Co8Pt (space group I4/mmm) by r2SCAN+rVV10 -> rigidity modulus 106 GPa, elastic modulus (E) 271 GPa
SrGa2Te4 (space group Cccm) by G0W0 with spin-orbit coupling -> calculated bandgap energy 1.2 eV; vs measured: SrGa2Te4 (I4/mcm): band gap = 0.93 eV (powder, 295 K, diffuse reflectance)
ScGaN2 (space group P3m1) by r²SCAN -> bulk modulus K 179 GPa
CaGe3O4 (10-10) (space group P-62c) by r²SCAN -> γ_surf 0.4 J/m2